{"compound": "NbMoS4", "space_group": "P-6m2", "system": "-0.5% uniaxial strain along [11-20]", "method": "PBE+D3(BJ)", "lattice constant a [Å]": 3.223, "lattice constant c [Å]": 11.95, "density [g/cm³]": 4.913, "mean distance to the nearest neighbour [Å]": 2.429, "shortest distance from Mo to its first shell of neighbours [Å]": 2.411, "longest distance from Mo to its first shell of neighbours [Å]": 2.416}
{"compound": "wurtzite InN", "space_group": "P63mc", "experiment": "C12 104 GPa (wurtzite, 300 K); InN (P63mc): C11 225 GPa (film, grazing-incidence inelastic x-ray scattering), C13 108 GPa (film, grazing-incidence inelastic x-ray scattering), C33 265 GPa (film, grazing-incidence inelastic x-ray scattering)", "method": "DFT (PBE)", "shear modulus (Hill average) [GPa]": 53.24, "Young's modulus (Hill average) [GPa]": 139.3, "elastic constant C11 [GPa]": 199.8, "elastic constant C12 [GPa]": 92.39, "elastic constant C13 [GPa]": 75.66, "elastic constant C33 [GPa]": 205.6}
{"compound": "ordered Ga₀.₅Al₀.₅Sb", "space_group": "R3m, No. 160", "method": "DFT-LDA", "volume [Å³ per atom]": 28}
{"compound": "Lu3GaN4", "space_group": "Pm-3m", "system": "on the lattice of Y3GaN4", "method": "DFT (PBEsol)", "mean distance to the nearest neighbour [Å]": 2.380, "mean distance from the Lu site to its 6 nearest neighbours [Å]": 2.380}